In experiments on RbBr (Fm-3m), the volume is 40.65 Å³/atom (diffraction).
Q: What does PET-OMAD-S (machine-learned potential) give for rock-salt RbBr [Fm-3m]?
A: The volume is 40.1 Å³ per atom.

Q: What does r2SCAN give for MgZnO$_{2}$ [P3m1] (uniaxial [0001] strain of +1.5%)?
A: The volume is 11.9 Å³ per atom.